Simulation summary

In the lab, Sb2Se1.5Te1.5 (alloy) shows an optical gap of 0.09 eV (optical properties).
Task: estimate the HSE06+D4 result for Sb4Se3Te3 (space group C2/m) (remark: doubtful: the step to a band edge, which was taken from another method's bands, may not hold here).
Answer: calculated band gap 0.00 eV

Measurements on InSe (P-6m2) find an optical gap of 2.84 eV (film, 1 layer, 300 K, photoluminescence).
Task: estimate the HSEsol result for a sheet of ε-indium(II) selenide (number of layers: 2).
Answer: calculated band gap 1.72 eV

Q: What does TPSS give for ordered Hf0.5Zr0.5SiO4 (space group I-4m2)?
A: The calculated band gap is 4.92 eV.

Task: estimate the LDA result for ZnSb2(001) surface (space group Pa-3) (film thickness 9.8 Å).
Answer: calculated band gap 0.00 eV

Q: What does LDA give for the (11-20) surface of In3NP2 (space group P3m1) (7.9 Å film)?
A: The calculated band gap is 0.67 eV.

Task: estimate the PBE result for ordered Hf0.5Zr0.5O2(010) surface (space group P21/m) (film thickness 3.6 Å).
Answer: calculated band gap 3.66 eV

Task: estimate the PBEsol result for ordered Cd0.5Zn0.5Se0.5Te0.5 (space group R3m).
Answer: calculated band gap 0.64 eV

Task: estimate the PBEsol result for SrCuSb(11-20) surface (space group P63/mmc) (film thickness 6.7 Å).
Answer: calculated band gap 0.30 eV

In experiments on bulk CdS (P63mc), the band gap is 2.42 eV.
Task: estimate the PBE0@PBE result for wurtzite cadmium monosulfide(10-10) surface (space group P63mc) (film thickness 10.9 Å).
Answer: calculated band gap 3.03 eV

Task: estimate the PBE result for VWTa2Ge2Si6 (space group I4mm).
Answer: calculated band gap 0.00 eV

Experiment gives bulk SiO2 (P42/mnm) an optical gap of 8.75 eV (single crystal, 290 K, optical absorption threshold).
Task: estimate the PBE0@PBE result for a (100)-oriented surface of stishovite (silicon(IV) oxide) (space group P42/mnm) (film thickness 16.9 Å).
Answer: calculated band gap 7.27 eV

Task: estimate the PBEsol+SOC result for IrPtGe2(100) surface (space group Pmn21) (film thickness 7.4 Å).
Answer: calculated band gap 0.00 eV

Q: What does LDA give for a sheet of MnFePBr (space group Pmm2) (number of layers: 1)?
A: The calculated band gap is 0.00 eV.

Task: estimate the HSEsol result for ordered Sc0.8Ga0.2N (space group R-3m).
Answer: calculated band gap 1.16 eV

Q: What does r2SCAN give for ordered GaP0.5As0.25Sb0.25(11-20) surface (space group R3m) (film thickness 4.1 Å)?
A: The calculated band gap is 1.91 eV.

Task: estimate the WC result for the (010) surface of PtPdSi2 (space group Pmc21) (12.0 Å film).
Answer: calculated band gap 0.00 eV

Q: What does PBEsol give for InAlS3(11-20) surface (space group R3c) (film thickness 6.3 Å)?
A: The calculated band gap is 1.24 eV.

Experiment gives NaBiS2 (alloy, Fm-3m) a band gap of 1.4 eV (nanostructure, optical absorption).
Task: estimate the PBE result for sodium bismuth disulfide (space group R-3m).
Answer: calculated band gap 1.42 eV

Q: What does HSE06@PBE give for LiGaAsI(11-20) surface (space group R3m) (film thickness 6.2 Å)?
A: The calculated band gap is 1.60 eV.

In experiments on bulk HfSiO4 (amorphous), the band gap is 6.0 eV.
Task: estimate the HSE06@PBE result for hafnium(IV) silicate(010) surface (space group Cmmm) (film thickness 12.9 Å).
Answer: calculated band gap 3.56 eV

As measured, Sc2O3 (Ia-3) has a band gap of 6.3 eV.
Task: estimate the PW91 result for Sc2O3 (space group P-3m1).
Answer: calculated band gap 3.47 eV

When Bi2Se3 (tetradymite-type, 6 quintuple layers, R-3m) is measured, the optical gap is 0.5 eV (few layers, film, 6 layers, optical absorption).
Task: estimate the HSE06 result for a sheet of rhombohedral dibismuth triselenide (number of layers: 1).
Answer: calculated band gap 1.50 eV

Q: What does HSE06 give for strontium cerium oxide(11-20) surface (space group P3m1) (film thickness 9.6 Å)?
A: The calculated band gap is 3.57 eV.

Q: What does r2SCAN give for ordered Hf0.8Zr0.2N(010) surface (space group Immm) (film thickness 9.0 Å)?
A: The calculated band gap is 0.00 eV.